Computed values

1. ordered Ge₀.₅Si₄.₅C [#8], Al replacing Si (Al_{Si}) (site 4 of 9), substitution level 1/18: optB88-vdW DOS within ~0.4 eV of E_F 0.119 states/eV per atom
2. ordered Sn₀.₇₅Ge₀.₂₅ [#115]: DFT-PBEsol DOS within ~0.4 eV of E_F 0.106 states/eV per atom, alloy formation energy referenced to the Fd-3m phases of germanium and tin 32.52 meV/atom
3. ordered Cd₀.₅Hg₀.₅Te (11-20) [#160], 7.0 Å thin film: DFT-HSE06 calculated smallest valence-to-conduction band gap at the same k-point 1.711 eV
4. CoAgAl2 [P4/mmm], (110) surface, 4.0 Å film: DFT (LDA) (remark: doubtful) WF 4.59 eV
5. ordered SnS₁.₅Se₀.₅, 2D sheet: rev-vdW-DF2 electron affinity χ 5.55 eV
6. Cu3Pt [Pm-3m]: revPBE compression modulus 155 GPa
7. MgZn2O3 [Cmc21], neutral O vacancy (site 3 of 3), 24-atom cell: PBE+D3(BJ) calculated largest gap near E_F 1.457 eV, calculated E_LUMO − E_HOMO 1.457 eV; vs measured: MgZn2O3 (alloy, P63mc): band gap 3.99 eV (film, optical transmission)
8. HfPtS₂Se₂ [#6], 2D sheet, 1-layer-thick film: optB88-vdW conduction-band effective mass 0.41 m_e
9. CsPbBr2Cl [P4/mmm]: DFT-PBE polycrystalline transverse sound velocity 1.401 km s⁻¹, Debye temperature from elastic constants 134.7 K
10. W₂Mo intermetallic [#164], (10-10) facet, 15.4 Å thin film: DFT (LDA) (remark: doubtful: it includes the strain energy of another functional's geometry) surface energy σ 3.97 J/m^2
11. MgHf₂O₅ (magnesium hafnium oxide) [#63], (010) facet, 10.4 Å thin film: DFT-PBEsol electron affinity χ 3.61 eV
12. PdNiGe₂ (palladium nickel germanide) [#31], (100) facet, 5.3 Å thin film: DFT-PBEsol surface energy σ 1.40 J/m^2
13. anti-CdCl2-type Cs2O [R-3m], F substituting for O, under +2% of biaxial strain in the (0001) plane, 25% F: DFT-HSE06 (remark: doubtful: the moment doesn't fit the electron count, so bands are partly filled on this k-mesh) calculated largest gap near E_F 1.101 eV, calculated E_LUMO − E_HOMO 0.000 eV, total magnetization of the cell 0.506 Bohr magnetons, largest local magnetic moment (spin contribution) 0.005 Bohr magnetons; vs measured: Cs2O (R-3m): band gap 2.0 eV (n-type)
14. Ba3ZnP2S [P4/mmm], (110) surface, 16.5 Å film: SevenNet-0 (machine-learned potential) surface energy σ 0.27 J/m^2
15. SrHg intermetallic [#221], In replacing Hg (In_{Hg}), substitution level 1/16: DFT-PBE substitution energy 0.16 eV
16. rock-salt HfC [Fm-3m], (001) surface, 4.6 Å film: WC (remark: doubtful: it includes the strain energy of another functional's geometry) surface energy σ 2.16 J/m^2; vs measured: HfC (phase not stated): mean surface energy 2.13 J/m² (1723 K, multiphase equilibrium)